First-principles data

DFT-r2SCAN run on Zr2N [P42/mnm] finished: E_form = -1.4 eV per atom
r2SCAN+rVV10 run on Hg2CdSe3 [Cc], interstitial Cu finished: volume occupied by a single inserted Cu atom = 23.9 Å3, Cu-induced change in net cell magnetic moment (one atom added) = 0.00 μB
r2SCAN+rVV10 run on chalcopyrite-ordered Ga2SbAs finished: particle elongation (Gibbs–Wulff construction) = 1.02, flatness of the equilibrium crystal habit = 1, area fraction of the dominant facet family in the Wulff shape = 53 %, weighted surface energy of the Wulff shape = 0.774 J/m^2, energy of formation for a particle 5 nanometres in size = -0.151 eV per atom, Wadell sphericity of the Wulff polyhedron = 0.94
r2SCAN+rVV10 run on cryolite-type sodium hexafluorochromate(III) finished: bulk modulus B = 58 GPa
r2SCAN+rVV10 run on GdCl2 [P63/mmc] finished: shear modulus μ = 15 GPa, Young's modulus = 39 GPa
r2SCAN+rVV10 run on chalcopyrite-type zinc germanium phosphide finished: bulk modulus B = 87 GPa; vs measured: bulk modulus 79 GPa (energy-dispersive x-ray diffraction in a diamond anvil cell)
DFT-PBEsol run on RhPd2 [P-3m1] finished: E_form = 0.1 eV per atom
DFT-r2SCAN run on HfRu3B (100) [Pm-3m] finished: E_ads of CO (r2SCAN) = -2.726 eV